{"formula": "cubic Laves phase ZrFe₂", "xc": "r2SCAN", "formation energy [eV per atom]": -0.20, "measured": "formation enthalpy -75 kJ/mol, or -0.2591 eV/atom (298.15 K, value recommended from a review of earlier thermodynamic measurements)"}
{"formula": "Zn4Si2O7(OH)2·H2O", "sg": "Imm2", "xc": "LDA", "formation energy [eV per atom]": -1.99, "measured": "formation enthalpy -3865 kJ/mol for Zn4Si2H4O10 (298.15 K, melt solution calorimetry)"}
{"formula": "ThCr2Si2-type LaPd₂As₂", "xc": "r2SCAN+D3", "formation energy [eV per atom]": -1.01}
{"formula": "MnV₂O₄", "sg": "Fd3̄m, cubic", "xc": "optB86b-vdW", "formation energy [eV per atom]": -2.19}
{"formula": "EuMnO3", "sg": "Pnma", "xc": "r2SCAN0", "formation energy [eV per atom]": -2.69}
{"formula": "Cr5B3", "sg": "I4/mcm", "xc": "BEEF-vdW, with its ensemble's spread", "formation energy [eV per atom]": -0.40, "measured": "formation enthalpy -248.9 kJ/mol (tetragonal, 298 K)"}
{"formula": "LiGaS₂", "sg": "Pna2₁, orthorhombic", "xc": "rev-vdW-DF2", "formation energy [eV per atom]": -1.08}
{"formula": "Re₂P", "sg": "Pnma, orthorhombic", "xc": "PBE0", "formation energy [eV per atom]": -0.42}
{"formula": "B2 NiGa", "sg": "Pm3̄m, cubic", "xc": "PBE", "formation energy [eV per atom]": -0.35, "measured": "formation enthalpy -89.7 kJ/mol (give or take 0.02, by high-temperature direct synthesis calorimetry)"}
{"formula": "monoclinic ZnWO₄", "xc": "RPBE", "remark": "it relaxed far from the starting structure", "formation energy [eV per atom]": -1.79, "measured": "formation enthalpy -1231 kJ/mol (298 K, Kubaschewski's thermochemical tables)"}
{"formula": "PbBiO₂Cl", "sg": "Cmcm, orthorhombic", "xc": "MS2", "formation energy [eV per atom]": -1.28}
{"formula": "D8m Mo₅Si₃", "xc": "LAK", "formation energy [eV per atom]": -0.37, "measured": "formation enthalpy -285 kJ/mol (298 K)"}
{"formula": "K2SO4", "sg": "Pnma", "xc": "BLYP", "formation energy [eV per atom]": -1.83, "measured": "formation enthalpy -1437.8 kJ/mol (arcanite, 298 K)"}
{"formula": "MnTiO₃-I", "xc": "r2SCAN+U", "formation energy [eV per atom]": -2.84, "measured": "formation enthalpy -1355.6 kJ/mol (298 K)"}
{"formula": "σ-Ta2Al", "sg": "P42/mnm", "xc": "HSE06, corrected for spin-orbit coupling", "formation energy [eV per atom]": -0.33, "measured": "formation enthalpy -34.2 kJ/mol (298 K, Knudsen effusion mass spectrometry)"}
{"formula": "Cs₂CdGe₃S₈", "sg": "P2₁2₁2₁, orthorhombic", "xc": "PBEsol", "formation energy [eV per atom]": -0.72}